DFT results

Formula & Symmetry & Case & Method & Remark & Calculated band gap [eV] & expt. \\
\hline
GeHfO₄ & #65 & -2.4% uniaxial strain along [001], other dimensions held & HSE06@PBE & - & 3.4 & - \\
boron arsenide & #42 & - & rVV10 & doubtful: the gap is so narrow that the bands may be crossed or inverted & 0.1 & BAs (cubic, F-43m): band gap 1.81 eV \\
CuNb & #221 & - & RPBE & - & 0.0 & - \\
CuCo7 & P4/mmm & -1.5% biaxial strain in the (001) plane & LDA & - & 0.0 & - \\
Ge₂Si & #12 & - & PBEsol & - & 0.4 & - \\
Sn7C & P-43m & - & LDA & - & 0.0 & - \\
Sc₂CaSnO₆ & #146 & - & PBE & - & 3.4 & - \\
Co₂NiCu & #139 & - & r2SCAN+rVV10 & - & 0.0 & - \\
In₂O₂ClBr & #25 & +2.25% shear strain between [100] and [001] & r2SCAN+rVV10 & - & 2.6 & - \\
Sr₂LaRuO₆ & #148 & +3% biaxial strain in the (11-20) plane & PBEsol & - & 0.3 & - \\
ordered PbSe₀.₈₇₅Te₀.₁₂₅ & #12 & - & HSEsol & - & 0.7 & - \\
Fe₃Ni₃Si₂ & #47 & +2% biaxial strain in the (100) plane & LDA & - & 0.0 & - \\
TaWMo₂P₄ & #25 & -1.6% biaxial strain in the (001) plane & revPBE+SOC & - & 0.0 & - \\
Li₁₆Ta₂N₈O & #148 & +1.5% biaxial strain in the (0001) plane & HSE06@PBE & - & 4.4 & - \\
Pb2Hg2S3Se & P3m1 & at 1.5 GPa & HSE06@PBE & doubtful: the step to a band edge, which was taken from another method's bands, may not hold here & 1.1 & - \\
Ti3Co2Ni2Si5 & Pmm2 & +3% biaxial strain in the (001) plane, other dimensions held & PBEsol & - & 0.0 & - \\
GeBiSbTe₄ & - & freestanding sheet & HSE06@PBE & - & 0.7 & - \\
ordered Si₀.₅Ge₀.₅ & #166 & - & HSEsol & - & 0.9 & Si0.5Ge0.5 (alloy, amorphous): optical gap 1.45 eV (film, hydrogenated a-Si,Ge:H, about 50 at.% Ge, glow discharge, Tauc plot) \\
Hf5NbN6 & P-3m1 & - & SCAN & - & 0.0 & - \\
θ-Al2O3 & C2/m & - & HSE06+D3(BJ) & - & 6.3 & band gap 7.4 eV (θ) \\
4H-silicon carbide & - & +0.5% uniaxial strain along [0001] & HSE06@PBE & - & 3.1 & unstrained SiC (4H, P63mc): band gap 3.1 eV (298 K) \\
K2HfCl6 & Fm-3m & - & WC & - & 4.0 & - \\
wurtzite aluminum arsenide & #186 & - & revPBE & - & 1.8 & AlAs (F-43m): band gap 2.16 eV \\
Na₇LiB₄O₁₀ & #1 & -2% biaxial strain in the (001) plane & HSE06@PBE & - & 5.4 & - \\
LaSi₂TaO₈ & #119 & - & B3LYP & - & 4.8 & - \\
Fe₃Co₂Ni₂ & #8 & +4.5% biaxial strain in the (010) plane & PBEsol & - & 0.0 & - \\
Mg₄As₂Te & #187 & - & GW (G0W0@PBE) & - & 1.5 & - \\
ordered Ge₀.₅Si₀.₅S₂ & #82 & - & HSE06 & - & 3.5 & - \\
CsAuSe & #63 & +1.2% uniaxial strain along [100] & PBE+SOC & - & 1.7 & - \\
ScInO₂Se & #10 & - & r2SCAN & - & 0.0 & - \\
PbHgTe₂ & #160 & +3.6% biaxial strain in the (0001) plane & GLLB-SC & - & 0.4 & - \\
W₂Mo₂S₇Se & #156 & - & r2SCAN+D3(BJ) & - & 0.8 & - \\